First-principles data

- Zn4AgInSc6 (space group I4/mmm, tetragonal): DFT-r2SCAN formation energy per atom -0.43 eV per atom
- CoNbSi (space group F-43m, cubic): PET-OMat-S (machine-learned potential) (remark: without LO-TO splitting) highest Γ-point phonon frequency 320 cm-1
- Sr2CdO2Br2 (space group C2/m): r2SCAN+D3(BJ) calculated lowest direct bandgap 3.958 eV
- TeO2 (space group C2, monoclinic), at 3 GPa: DD-r2SCANH calculated lowest direct bandgap 4.326 eV [experiment: TeO2 (alpha-TeO2 (paratellurite), P41212) at ambient pressure: smallest direct gap 3.79 eV (powder, diffuse reflectance spectroscopy)]
- InZn3Ag4La2 (space group Amm2, orthorhombic): DFT-HSE06 formation energy per atom -0.28 eV per atom
- Au9VNb2 (space group P-3m1, trigonal): MACE-MPA-0 (machine-learned potential) (remark: without LO-TO splitting) highest Γ-point phonon frequency 144 cm-1
- Cd4Cl3FAt4 (space group I-42m, tetragonal): rVV10 minimum optical phonon frequency ω_min at the Γ point (imaginary modes negative) -91.42 cm-1
- HgSrAsH (space group P3m1, trigonal): WC calculated lowest direct bandgap 0.461 eV
- ordered Ga0.8Al0.2 (space group C2/m, monoclinic): DFT-HSE06 calculated E_g 0.00 eV
- ordered WSi0.5Ge0.5 (space group P2/m, monoclinic): DFT-PBEsol (remark: without LO-TO splitting) highest Γ-point phonon frequency 364 cm-1
- Mg2Ca4Te5S (space group C2/m, monoclinic): DFT-PBEsol incompressibility 44 GPa
- CuRh2Ta (space group P4/mmm, tetragonal): DFT-PBEsol elastic stiffness c13 217.8 GPa, elastic stiffness c33 370.1 GPa, elastic stiffness c44 146.8 GPa, direction-averaged Drude plasma frequency 3.367 eV, intraband plasma energy for polarisation parallel to the basal plane 3.484 eV, intraband plasma frequency ω_p (E ∥ c) 3.122 eV
- Ca4BaTe5 (space group I4/mmm), on the lattice of Ca4PbTe5: DFT-PBEsol minimum optical phonon frequency ω_min at the Γ point (imaginary modes negative) 29.66 cm-1
- Mg2PN3 (space group Cmc21), +1% uniaxial strain along [001]: DFT-PBEsol total (electronic + ionic) dielectric constant 9.6
- ZrAl3-type InPd3 (space group I4/mmm, tetragonal), -1% biaxial strain in the (100) plane: PET-MAD-S 1.6 (machine-learned potential) cell volume per atom 15.9 Å3/atom
- Zr4S2Se5Te (space group P3m1, trigonal): DFT-r2SCAN (remark: doubtful: it includes the strain energy of another functional's geometry) formation energy per atom -1.56 eV per atom